Compound & Symmetry & System & observed & Theory & Remark & Result \\
\hline
zirconium titanium carbide ZrTiC$_2$ & No. 166 & - & - & LAK & - & D(E) averaged from about 0.4 eV below to about 0.4 eV above E$_F$ 0.136 states/eV per atom \\
LaCu2Ge2 & I4/mmm & - & - & DFT (PBEsol) & - & D(E) averaged from about 0.2 eV below to about 0.2 eV above E$_F$ 0.287 states/eV per atom \\
SnSiC2 & P3m1 & neutral Sn vacancy (site 3 of 3), 36-atom cell, from the pure elements & - & DFT (PBE) & doubtful: it includes the strain energy of another functional's geometry & ΔE$_f$ 4.83 eV \\
tritin tetraoxide & No. 135 & - & - & DFT (PBEsol) & - & effective mass of electrons 0.30 m_e \\
SiSn & No. 51 & - & - & DFT (PBE) & - & lattice parameter along the a axis 4.211 Å; lattice constant b 4.297 Å; unit cell dimension c 6.126 Å; density 4.398 g/cm^3; mean nearest-neighbor separation 2.542 Å; average distance from Sn to its 4 nearest neighbors 2.710 Å \\
tungsten molybdenum silicide WMoSi$_4$ & No. 11 & Al dopant on a Si site (AlSi) (next to 2 Mo, 5 Si and 3 W), 1 of 16 replaced & - & DFT (PBEsol) & - & energy of substitution 0.34 eV \\
Ge$_4$S$_2$SeTe & No. 6 & neutral Ge monovacancy (VGe) (site 1 of 4), 32 atoms per supercell, pure elements as reference & - & rVV10 & - & ΔE$_f$ 1.00 eV \\
V$_3$GeN & No. 63 & - & - & r2SCAN meta-GGA & - & D(E) averaged from about 0.4 eV below to about 0.4 eV above E$_F$ 0.727 states/eV per atom \\
Mg$_3$ZnSi$_4$N$_8$ & No. 1 & - & - & PET-OMAD-S (machine-learned potential) & - & compression modulus 177 GPa \\
titanium niobium molybdenum nitride TiNb$_2$MoN$_4$ & No. 187 & (11$\bar{2}$0) face, 4.4 Å thick layer & - & DFT (PBE) & - & D(E) averaged from about 0.2 eV below to about 0.2 eV above E$_F$ 0.519 states/eV per atom \\
TiNbCo$_4$ intermetallic & No. 216 & Sn dopant on a Nb site (SnNb), 1 of 4 replaced & - & RPBE & doubtful & net magnetic moment of the simulation cell (spin only) 5.982 μB \\
palladium (110) & No. 225 & 9.6 Å thick layer & - & DFT (PBE) & - & D(E) averaged from about 0.2 eV below to about 0.2 eV above E$_F$ 2.247 states/eV per atom \\
LiCu$_3$In$_2$ intermetallic & No. 164 & Ag dopant on a Cu site (AgCu) (site 1 of 4), 16.7% Ag doping & - & DFT (PBEsol) & - & D(E) averaged from about 0.4 eV below to about 0.4 eV above E$_F$ 0.382 states/eV per atom \\
VGe3 & Pm-3n & - & - & DFT (PBEsol) & - & lattice parameter along the a axis 5.015 Å \\
thallium indium sulfide-III (11$\bar{2}$0) & - & 3.8 Å thick layer & - & DFT (PBEsol) & - & mean nearest-neighbor separation 2.641 Å; separation of the film's two opposite outermost atomic planes 2.157 Å; minimum nearest-neighbour distance 2.486 Å \\
β-Sn3N4 & P63/m & neutral O interstitial, 28-atom cell, N-rich & - & vdW-DF-C09 & doubtful: it includes the strain energy of another functional's geometry & ΔE$_f$ -0.47 eV \\
rutile-type silicon(IV) oxide (100) & - & 10.6 Å thick layer & bulk SiO2 (P42/mnm): optical gap 8.75 eV (single crystal, 290 K, optical absorption threshold) & HSE06@PBE & - & calculated minimum vertical band gap 6.518 eV \\
gallium aluminum arsenide Ga$_4$AlAs$_5$ & No. 44 & (100) face, 8.1 Å thick layer & - & DFT (PBEsol) & - & ionization potential (IP) 5.07 eV \\
willemite-II trisilicon tetranitride & - & neutral N monovacancy (VN), calculated in a cell of 56 atoms & undoped Si3N4 (amorphous): band gap 5.0 eV (stoichiometric) & r2SCAN meta-GGA & - & calculated largest E$_g$ near the Fermi energy 2.340 eV; calculated HOMO-LUMO gap 0.000 eV \\
iron diantimonide & No. 58 & - & formation enthalpy -15.1 kJ/mol (298 K) & DFT-LDA & doubtful: it includes the strain energy of another functional's geometry & formation energy from the elements -0.15 eV/atom \\
Ta$_2$W$_4$CN$_5$ & No. 8 & - & - & r2SCAN meta-GGA & - & D(E) averaged from about 0.4 eV below to about 0.4 eV above E$_F$ 0.391 states/eV per atom; mixing enthalpy with respect to Amm2 TaW$_2$N$_3$ and Amm2 TaW$_2$C$_3$ -41.42 meV atom⁻¹ \\
cadmium zinc sulfide Cd$_3$Zn$_2$S$_5$ & No. 8 & neutral Zn monovacancy (VZn) (site 2 of 2), calculated in a cell of 30 atoms & - & WC & doubtful: the moment doesn't fit the electron count, so bands are partly filled on this k-mesh & net magnetic moment of the simulation cell (spin only) 1.094 μB; largest atomic spin magnetic moment 0.227 μB \\
zirconium titanium nitride ZrTiN$_2$ & No. 59 & (100) face, 6.2 Å thick layer & - & DFT (PBE) & - & surface energy per unit area 2.29 J m⁻² \\
FeNi2B3 & C2/m & - & - & PET-OMat-S (machine-learned potential) & - & cell volume per atom 8.0 Å^3/atom \\